PET-OMat-S (machine-learned potential) gives wurtzite AlP in P63mc (-1.6% biaxial strain in the (0001) plane) a mean atomic volume of 20 A^3/atom.
HSE06 hybrid DFT gives SnGe4Si in No. 8 a theoretical band-gap energy of 0.7 eV.
OFR2 predicts that Ti2W2N3 in I4/mmm has a density of states within about 0.2 eV of the Fermi energy of 0.348 states/eV per atom.
optB88-vdW gives V4In3 in No. 191 (remark: not the ground state; doubtful) a density of states within about 0.2 eV of the Fermi energy of 1.171 states/eV per atom.
PET-OMat-S (machine-learned potential) predicts that Nb3CrC4 in No. 221 ((001)-plane biaxial strain: -1%) has a mean atomic volume of 11 A^3/atom.
WC predicts that VMo3 in Immm has a mean atomic volume of 15 A^3/atom.
HSE03 gives Ti2Zn2Sn in No. 65 a theoretical band-gap energy of 0.0 eV.
HSE06 hybrid DFT predicts that Sr2CdSb2 in No. 36 (uniaxial strain ∥ [001]: +0.5%) (remark: without LO-TO splitting) has a highest Γ-point phonon frequency of 151 cm-1.
PET-OMAD-S (machine-learned potential) gives PdAl6Ge2 in P-62m a modulus of rigidity (Hill average) of 37.84 GPa, a Young's modulus E in the Hill approximation of 99.30 GPa, a C11 of 146.9 GPa, a C12 of 77.36 GPa, a C13 of 51.96 GPa and a C33 of 139.8 GPa.
PET-OMAD-S (machine-learned potential) gives In2Al2P3As in No. 160 ((0001)-plane biaxial strain: +1.5%) an energy difference ΔE with respect to the unstrained lattice of 4.584 meV per atom and a ⟨σ_∥⟩ (tension positive) of 2.043 GPa.
vdW-DF predicts that AgAlO2 in I-42d has a mean atomic volume of 14 A^3/atom. In the lab, AgAlO2 (P63/mmc) shows a volume of 11.09 Å³/atom (diffraction).
PET-MAD-S 1.6 (machine-learned potential) predicts that NaMgAu2In2 in P-3m1 has a C44 of 11.41 GPa, a ν_H of 0.348, a longitudinal wave velocity of the polycrystalline aggregate of 2.816 km s⁻¹, an isotropic aggregate V_S of 1.361 km s⁻¹ and a Debye temperature Θ_D from the average sound velocity of 164.9 K.
DFT (PBEsol) gives Sr4H3F5 in No. 215 a static ε_r of 8.
SevenNet-0 (machine-learned potential) predicts that HfTi2Ru3Fe3Ge3 in No. 44 has a bulk modulus B_0 of 179 GPa.
HSE06 hybrid DFT gives Ni2AuAg3 in No. 123 (remark: doubtful) a minimum optical phonon frequency ω_min at the Γ point (imaginary modes negative) of 55.62 cm-1.
r2SCAN meta-GGA predicts that Cs2KRbAgAuP2 in No. 1 has a mean atomic volume of 32 A^3/atom.
PET-OMat-S (machine-learned potential) gives Nb8Ag in I4/mmm (+0.5% biaxial strain in the (001) plane) an energy difference ΔE with respect to the unstrained lattice of 0.553 meV per atom and a ⟨σ_∥⟩ (tension positive) of 0.959 GPa.
PET-OMat-S+D3(BJ) (machine-learned potential) predicts that chalcopyrite ZnSnP2 in I-42d (+2.4% biaxial strain in the (100) plane, other dimensions held) has an energy difference ΔE with respect to the unstrained lattice of 12.17 meV per atom and a ⟨σ_∥⟩ (tension positive) of 3.435 GPa.
rSCAN gives MgO in No. 225 (uniaxial strain ∥ [111]: +0.75%) a mean atomic volume of 9 A^3/atom. When unstrained MgO (Fm-3m) is measured, the volume is 9.44 Å³/atom (diffraction).
HSE06 hybrid DFT predicts that Ga3Al2N5 in No. 119 has a ΔH_f of -0.9 eV/atom.
r2SCAN meta-GGA predicts that HfTaMo2 in No. 123 has an electron-phonon resistivity at 300 K of 16 μΩ·cm.
rev-vdW-DF2 predicts that MoCu4Al in Cmmm has a density of states within about 0.2 eV of the Fermi energy of 0.486 states/eV per atom.
DFT (PBEsol) gives Ca6Mg2O in No. 225 a ΔH_f of -0.7 eV/atom.
DFT (PBEsol) gives MgSe2 in R-3m (+1.2% biaxial strain in the (0001) plane) a theoretical band-gap energy of 0.0 eV.